Simulation summary

Formula  Symmetry  experiment  Theory  Calculated E_gap [eV]
4H-SnS2  P63mc  band gap = 2.22 eV (4-layer polytype, optical absorption)  G0W0 with spin-orbit coupling  2.39